First-principles data

formula; symmetry; case; theory; remark; result; measured
Na2In2Bi2Sb5As; Pmn2_1; -; HSE06; -; theoretical band gap 0.68 eV; -
BaS9; P1; -; HSE06; -; "theoretical minimum direct band gap 2.95 eV; theoretical band gap with SOC 2.73 eV"; -
bismuth oxide (Bi2O3); C2/c; -; r2SCANh; -; cell volume per atom 17.0 Å³/atom; Bi2O3 (P-421c): volume 16.91 Å³/atom (diffraction)
CuBeGaSe3; Cm; -; r2SCAN's bands fitted to HSE06's (with spin-orbit coupling); -; E_CBM − E_VBM of the bands used (HSE06+SOC) 1.77 eV; -
YNbB4; P6/mmm; (10-13) surface; r2SCAN; -; surface energy 2.56 J/m2; -
Ti4Be5Si3; Pm; -; r2SCAN; -; "modulus of rigidity 106 GPa; modulus of elasticity 255 GPa"; -
chalcopyrite beryllium silicon nitride; -; temperature: 300; r2SCAN; -; "LTC in the direction of easiest heat flow at room temperature from the phonon Boltzmann equation at the r2SCAN level 204.44 W/mK; isotropic average of the lattice thermal conductivity tensor at room temperature without isotopic disorder (phonon Boltzmann equation, r2SCAN meta-GGA) 187.06 W/mK; 4ph scattering rate Γ_4ph normalised by the total rate for heat-carrying modes at room temperature (BTE with r2SCAN force constants) 2.2 %; r2SCAN BTE mean free path Λ50 at 50% thermal conductivity accumulation at room temperature 178.7 nm; r2SCAN phonon thermal conductivity in the a direction at room temperature from Boltzmann transport theory 166.30 W/mK; κL along b at room temperature (r2SCAN, phonon BTE) 166.30 W/mK"; -
Ni3Ga5Ge; P3m1; -; r2SCAN; -; cell volume per atom 14.8 Å³/atom; -
Pb3Sb4O9; R3; -; r2SCAN; -; formation energy from the elements -1.32 eV/atom; -
dichromium carbide (Cr2C); Pbcn; -; r2SCAN; -; formation energy from the elements 0.00 eV/atom; -
Pd5TlGe; P4/mmm; -; r2SCAN; -; "modulus of rigidity 49 GPa; modulus of elasticity 132 GPa"; -
Zn16Zr15TiN32; P1; -; r2SCAN; -; "clamped-ion dielectric permittivity ε(∞) 6.90; wavenumber of the lowest optical phonon at the Γ point 58 cm⁻¹; highest zone-centre phonon wavenumber with the longitudinal-optical (LO) correction 765 cm⁻¹; average polar-mode frequency ⟨ω⟩ 304 cm⁻¹"; -
SiS2; I41/acd; -; r2SCAN+rVV10; -; K0 21 GPa; -
Cu2HfO3; Pmmn; -; r2SCAN+U+rVV10; -; "density 8.37 g cm⁻³; energy relative to the most stable decomposition products 212 meV per atom"; -
ordered RuSe0.5S1.5; P2_1; -; HSE06; -; theoretical band gap 1.49 eV; -
ordered Mg0.5Zn2.5As2; I4_1cd; -; r2SCAN+rVV10; -; cell volume per atom 20.6 Å³/atom; -
NaAlSi3As2; R3m; temperature: 300; Boltzmann equation in the hybrid HSE06; -; "direction-averaged lattice thermal conductivity κ_lat at room temperature from the HSE06 phonon BTE 11.18 W/mK; HSE06 lattice thermal conductivity along the least conductive direction at room temperature 1.77 W/mK; ratio of the largest to the smallest principal lattice thermal conductivity at room temperature calculated with the HSE06 hybrid functional 9; mean phonon Γ/ω (HSE06, 300 K) 0.7 %; off-diagonal share of the lattice thermal conductivity at room temperature in an HSE06 BTE calculation 0.61 %"; -
MnPtGe; F-43m; -; r2SCAN; -; "modulus of rigidity 27 GPa; modulus of elasticity 76 GPa"; -
CoAlO3; R-3; temperature: 300, grain: 20; Boltzmann equation in r2SCAN+U; -; "Tr(κph)/3 at room temperature from the phonon Boltzmann equation at the r2SCAN+U level 44.19 W/mK; lattice thermal conductivity along the least conductive direction at room temperature (BTE, r2SCAN+U) 43.03 W/mK; κ_lat anisotropy ratio (max/min) at room temperature from BTE calculations using r2SCAN with a Hubbard U correction 1.04; mean phonon Γ/ω at room temperature (r2SCAN+U BTE) 0.50 %; wave-like tunneling fraction of the lattice thermal conductivity at room temperature from the Boltzmann transport equation with r2SCAN+U 1.00 %; average lattice thermal conductivity at room temperature for a grain size of 20 nm (r2SCAN+U) 11.8 W/mK"; -
Zn5Ni2O9; I41/acd; -; r2SCAN+U; -; cell volume per atom 10.1 Å³/atom; -
PtSi2; Pnnm; -; r2SCAN; -; "density 8.71 g cm⁻³; energy relative to the most stable decomposition products 43 meV per atom; E_coh per atom 5.41 eV/atom; D(EF) 0.34 per eV per atom"; -
Cs2AlOHF5; P2_1/c; -; r2SCAN+rVV10; -; cell volume per atom 16.6 Å³/atom; -
3C-silicon carbide; F-43m; -; full matrix elements in PBEsol, on HSE06's bands; not converged; hole mobility calculated with full matrix elements 170 cm²/(V s); -
Tl2CaTe2; R-3m; temperature: 300; Boltzmann equation in PET-MAD, on a structure that the potential relaxed and DFT didn't; -; "average lattice thermal conductivity at room temperature from the Boltzmann transport equation with a machine-learned potential 0.96 W/mK; lattice thermal conductivity along the most conductive direction at room temperature from the Boltzmann transport equation with a machine-learned potential 1.13 W/mK; phonon thermal conductivity κph in the direction where it is lowest, from the Boltzmann equation with an ML potential at room temperature 0.61 W/mK; κL anisotropy (max/min) at room temperature from the phonon BTE with an ML potential 1.84; average isotopically pure lattice thermal conductivity at room temperature (BTE, machine-learning potential) 0.96 W/mK; avg. phonon linewidth/frequency (300 K, BTE, ML potential) 3.07 %"; -
CdZn3Mn4S8; P-4; gap: HSE06, wavelength: 193, period: 100, width: 27, height: 150; Meep, on r2SCAN with the gap of HSE06; -; "extinction ratio of the wire grid at 193 nm 49.1 dB; TM transmittance of the wire-grid polarizer at 193 nm 35 %"; -
silver (Ag); C2/m; -; r2SCAN; -; K0 100 GPa; Ag (phase not stated): bulk modulus 103.6 GPa (293 K, cubic, from single-crystal elastic constants)
ordered Ta0.2Nb0.8C; I4/m; -; r2SCAN; -; net magnetization 0.00 Bohr magnetons per atom; -
Pt2HfS6; P-31m; -; r2SCAN+rVV10; -; formation energy from the elements -0.81 eV/atom; -
rock salt protactinium monocarbide; -; -; r2SCAN+rVV10, for the best-conducting or the mean polarisation; -; ħω at interband Im ε = 1 (best-conducting or mean polarization) 0.92 eV; -
ZnGaAl2; P4/mmm; (101) surface; r2SCAN+rVV10; -; surface energy 0.96 J/m2; -
CsZnBiSb; I4/mmm; -; r2SCAN+rVV10; -; K0 27 GPa; -
Co7Ni8Ga; Cmmm; -; r2SCAN; -; net magnetization 1.11 Bohr magnetons per atom; -